HSE06 hybrid DFT predicts that LaNiBi (F-43m) (+1.2% shear strain between [001] and [110]) (remark: without LO-TO splitting) has a maximum zone-center phonon frequency (no LO-TO splitting) of 141 cm⁻¹. r2SCAN meta-GGA predicts that AlBNP (P3m1) (-3% uniaxial strain along [1-100]) has a unit-cell edge length a of 3.092 Å, a c-axis length of 5.321 Å, a density ρ of 3.063 g/cm³, an average nearest-neighbour interatomic distance of 1.757 Å, a minimum first-shell distance around N of 1.606 Å and a maximum first-shell bond length around nitrogen of 1.606 Å. HSE06 hybrid DFT gives orthorhombic Al4CaNi2Sc (Amm2) (lattice parameters set to YScNi2Al4 values) a calculated VBM–CBM gap of 0.00 eV. r2SCAN meta-GGA gives rutile MgF2 (P42/mnm) a calculated VBM–CBM gap of 8.11 eV. As measured, MgF2 (P42/mnm) has a band gap of 12.4 eV (reflectance). rVV10 gives trigonal HfO6TiZr (P3m1) a directionally averaged hole effective mass (harmonic mean) of 4.626 m₀. HSE06 hybrid DFT predicts that InGa2AlSb4 (Amm2) has an average volume per atom of 30.5 Å³ per atom. DFT (PBEsol) gives HfCo2Ga (Fm-3m) (-2% uniaxial strain along [111]) a net spin moment of 0.25 Bohr magnetons per atom. When unstrained HfCo2Ga (L2_1, Fm-3m) is measured, the saturation moment per atom is 0.135 μB. SevenNet-0 (machine-learned potential) predicts that cubic F3GaV (Pm-3m) has a highest Gamma-point phonon wavenumber of the calculated cell of 391.0 cm⁻¹. r2SCAN+rVV10 gives rhombohedral CaCd2Te5Zn2 (R3m) (ε_[0001] = +0.75%, uniaxial) a strain energy of 0.355 meV per atom and a tension-positive uniaxial stress of 0.455 GPa. HSE06+D3(BJ) predicts that orthorhombic I2OOs (Immm) has a calculated VBM–CBM gap of 0.00 eV. r2SCAN meta-GGA predicts that tetragonal As2AuBaNb (I-4m2) has an average volume per atom of 24.2 Å³ per atom. MS2 predicts that LiYPtSn (F-43m) has a calculated VBM–CBM gap of 0.73 eV.